Computed values

Calculations on Ba2PbWO6 (Fm-3m, cubic) with a calculation of effective masses (r2SCAN on HSE06's structure, without spin-orbit coupling) yield a r²SCAN mean hole effective mass mh* of 0.37 m₀, a conduction-band density of states effective mass of 3.55 m₀, a smallest principal value of the conduction-band effective mass tensor of 1.75 m₀, an electron effective mass in the heaviest direction of 1.75 m₀, a CB to CB+1 separation ΔE at the CBM k-point of 1.02 eV and a valence-band DOS effective mass of 0.92 m₀.
Calculations on BaSrTi2O6 (R3m, rhombohedral) with r2SCAN+rVV10 yield a crystal density of 5.61 g/cc, an energy above the convex hull of competing phases of 9 meV per atom and an atomisation energy per atom of 6.61 eV atom⁻¹.
With r2SCAN, we obtain for MgPd2Sn (Fm-3m) an electrical resistivity due to phonon scattering at room temperature in the direction of highest conductivity, calculated with r²SCAN of 10.12 μΩ·cm, a ratio of the largest to the smallest principal resistivity calculated with r2SCAN of 1, an electrical resistivity due to phonon scattering at 77 K, calculated with Ziman's formula and the r2SCAN functional of 2.15 μΩ·cm, a temperature coefficient of resistivity (TCR) due to electron-phonon scattering at room temperature, calculated with r2SCAN of 0.34 % per K, a r2SCAN Drude scattering time τ at room temperature of 8.5 fs and a ħω_p (r²SCAN) of 7.56 eV.
With r2SCAN, we obtain for Y5Pt2 (C2/c, monoclinic) a current spin polarization P (majority minus minority) of 0.0 %, a minimum plasma frequency over all directions of 1.82 eV, a largest principal value of the plasma frequency tensor of 2.02 eV, a ρλ figure of merit of 27.6 10⁻¹⁶ Ω m², a ρλ along the best axis of 24.6 10⁻¹⁶ Ω m² and a resistivity–mean free path product along the least favorable axis of 29.6 10⁻¹⁶ Ω m².
Calculations on Na2PtI6 (P312, trigonal) with r2SCAN+rVV10 yield a magnetization M of 0.00 μB/atom.
With PBE, we obtain for Tl2ScSe2 (R-3m) a volume per atom of 27.8 Å^3/atom.
With r2SCAN, we obtain for Rb2Ni3S4 (Fmmm, orthorhombic) a ΔHf of -0.88 eV atom⁻¹.
With linear response in PBEsol, we obtain for BaTl2 (Imma, orthorhombic) a total EPC strength of 0.34.
Calculations on YCuSi (P63/mmc, hexagonal) with r2SCAN yield a crystal density of 5.37 g/cc, an energy above the convex hull of competing phases of -66 meV per atom, an atomisation energy per atom of 4.97 eV atom⁻¹ and a DOS at the Fermi level of 0.41 per eV per atom.
With r2SCAN+rVV10, we obtain for LuScSb (P4/nmm, tetragonal) (remark: the magnetic order is undecided) a magnetization M of 0.13 μB/atom.
Calculations on fluorite-type NbH2 (Fm-3m) with r2SCAN yield a magnetization M of 0.00 μB/atom.
With r2SCAN+rVV10, we obtain for LiTlTe2 (I-42d) a crystal density of 5.76 g/cc, an energy above the convex hull of competing phases of 67 meV per atom and an atomisation energy per atom of 2.76 eV atom⁻¹.
With r2SCAN+rVV10, we obtain for PdSnS (Pmn21, orthorhombic) a calculated band gap Eg of 0.00 eV.
With r2SCAN, we obtain for Na2ThSb2 (P-3m1, trigonal) a high-frequency dielectric constant ε∞ of 10.24, a lowest zone-center optical phonon frequency of 91 cm^-1, a maximum zone-center phonon frequency with LO-TO splitting of 184 cm^-1 and a mean polar phonon frequency of 103 cm^-1.
With r2SCAN+rVV10, we obtain for Ba2CaSb2 (P-3m1) (remark: without LO-TO splitting) a highest Γ-point phonon frequency of 134 cm^-1.
With r2SCAN+rVV10, we obtain for LiRaF3 (Pm-3m, cubic) a volume per atom of 13.3 Å^3/atom.
With r2SCAN+rVV10, we obtain for MgCN2 (I-42d, tetragonal) a calculated Eg^dir of 4.32 eV.
Calculations on Sr2WO5 (C2/m) (no spin) with r2SCAN yield a calculated Eg^dir of 3.06 eV. Experiment gives Sr2WO5 (Pna21) a band gap of 4.0 eV (powder, UV-vis diffuse reflectance).
Calculations on LiBaBr3 (Cmcm) with r2SCAN+rVV10 yield a volume per atom of 28.4 Å^3/atom.
With r2SCAN, we obtain for ScCoB2 (Pnma, orthorhombic) a fully quasi-harmonic mean linear thermal expansivity at room temperature computed with r2SCAN of 7.3 ppm/°C and a degree of cancellation of the positive thermal expansivity contribution by negative-γ phonon modes at room temperature (r2SCAN meta-GGA) of 0.0 %.
With HSE06, we obtain for Zn2AlPS2 (Imm2, orthorhombic) a calculated Eg^dir of 3.42 eV.
With r2SCAN+rVV10 with independent particles and r2SCAN+rVV10's gap, where absorption reaches 1 per μm, we obtain for KTlTe3 (C2/c, monoclinic) (gap: own, wavelength: 2000, thickness: 500) (remark: by direct transitions alone, 0.28 eV above the indirect gap) a photon energy at which the absorption coefficient reaches 1 μm⁻¹ of 1.19 eV.
With HSE06, we obtain for KLiO (Cmce, orthorhombic) a calculated Eg^dir of 3.07 eV.
With r2SCAN, we obtain for Föppl-structure Li2O2 a volume per atom of 8.0 Å^3/atom. In experiments on it, the volume is 8.37 Å³/atom (diffraction).